Computed values

Crystal  Symmetry  Method  Remark  Result  experiment
bismuthinite (bismuth sulfide)  Pnma  DFT-r2SCAN  -  E_form -0.43 eV atom⁻¹  formation enthalpy -143.1 kJ/mol (orthorhombic, 298 K)
AgGaTe2  I-42d  r2SCAN0  -  calculated min. direct gap 2.14 eV  band gap 1.32 eV (chalcopyrite, 298 K, direct)
hexagonal nickel(II) sulfide  -  AM05  -  lattice parameter a 3.403 Å; c lattice constant 5.064 Å  a = 3.439, c = 5.348 Å (NiAs type)
CaCu5-type lanthanum pentanickel  P6/mmm  r2SCAN, at 300 K with vibrations  -  atomic volume 14.1 Å3/atom  volume 14.42 Å³/atom (diffraction)
tetragonal NdAlGe  I41md  DFT-HSE06  -  lattice parameter a 4.259 Å; c lattice constant 14.647 Å  a = 4.231, c = 14.636 Å (tetragonal LaPtSi type, 173 K, single crystal x-ray diffraction)
orthoferrite TmFeO3  -  DFT-HSE06  4f levels left out  calculated min. direct gap 3.67 eV  -
rhombohedral LuFe2O4  R-3m  DFT-HSE06  -  Fe spin moment 3.69 Bohr magnetons  -
D022 TaAl3  I4/mmm  BLYP  -  lattice parameter a 3.891 Å; c lattice constant 8.667 Å  a = 3.84, c = 8.56 Å (DO22)
Dy2S3  Pnma  DFT-PBEsol  -  atomic volume 20.6 Å3/atom  volume 21.38 Å³/atom (diffraction)
cubic ZnSc2S4  Fd-3m  r2SCAN+D4  -  E_form -1.87 eV atom⁻¹  -
tetragonal BaMn2Sb2  I4/mmm  BEEF-vdW  in its own antiferromagnetic order  net magnetization 0.00 μ_B/atom  -
cubic Ru2TiGe  Fm-3m  r2SCAN+D3  -  lattice parameter a 6.012 Å  a = 6.034 Å (polycrystal, 300 K, powder X-ray diffraction)
rock-salt cesium hydride  -  DFT-r2SCAN  -  crystal cohesive energy 1.77 eV atom⁻¹  cohesive energy 82 kcal/mol
orthorhombic calcium magnesium silicide (CaMgSi)  Pnma  RPBE  -  lattice parameter a 7.555 Å; cell parameter along the b axis 4.471 Å; c lattice constant 8.412 Å  a = 7.441, b = 4.41, c = 8.292 Å (100 K, diffraction, on the paper's own axes)
monoclinic K3GdF6  P21/c  r2SCAN+D4  the highest of several in any direction; with HSE06's ε∞  longitudinal optical phonon frequency at the Γ point 444 cm-1  -
double perovskite Ca2InNbO6  -  HSE06+D3  -  calculated bandgap energy 5.25 eV  -